Simulation summary

Formula  Symmetry  Case  Functional  Remark  ω_max(Γ) [cm-1]  experiment
Mg2Be2Se3Te  R3m, #160  -  PET-MAD-S 1.6 (machine-learned potential)  without LO-TO splitting  552  -
SnGaKSeS3  P1, #1  -  LDA  without LO-TO splitting  365  -
As2Se3  P-3m1, #164  -  r2SCAN+D3(BJ)  without LO-TO splitting  260  -
rubidium potassium rhenium oxide (RbK2ReO4)  I-4, #82  (001)-plane biaxial strain: +1.6%, cell clamped out of plane  SevenNet-0 (machine-learned potential)  without LO-TO splitting  745  -
α-CdP2  -  biaxially strained by +1.2% in the (001) plane  HSE06  without LO-TO splitting  472  unstrained CdP2 (P43212): highest zone-centre phonon 465.7 cm⁻¹ (single crystal, infrared reflectance)
Y2In2S  R-3m  +1% biaxial strain in the (0001) plane  PET-MAD-S 1.6 (machine-learned potential)  without LO-TO splitting  309  -
GaIn3P2Sb2  Cm, #8  -  PBEsol  without LO-TO splitting  317  -
tin lead silicide (Sn8PbSi)  I-4, #82  -  r2SCAN  without LO-TO splitting  312  -
zinc-blende CdS  -  -  LDA  without LO-TO splitting  246  CdS (F-43m): highest zone-centre phonon 246 cm⁻¹ (film, 4.1 nm, 100 K, in situ resonant Raman)
La3ZnAl3Si2  P-62m  -  PBEsol  without LO-TO splitting  275  -
Ta3ZrW2  P4/mmm  +3% uniaxial strain along [001], other dimensions held  PET-OMAD-S (machine-learned potential)  without LO-TO splitting  171  -
CsCdBi  P4/nmm  +3.6% shear strain between [100] and [001]  r2SCAN  without LO-TO splitting  121  -
intermetallic ScNi2Al  P6_3/mmc, #194  -  MACE-MPA-0 (machine-learned potential)  without LO-TO splitting  341  -
rubidium cadmium phosphide (RbCdP)  P6_3/mmc, #194  -  PBEsol+D3(BJ)  without LO-TO splitting  290  -
B7N6Sb  R3m, #160  -  r2SCAN  without LO-TO splitting  1252  -
cadmium niobium oxide (Cd3Nb2O8)  C2/m, #12  -  MACE-MPA-0 (machine-learned potential)  without LO-TO splitting  762  -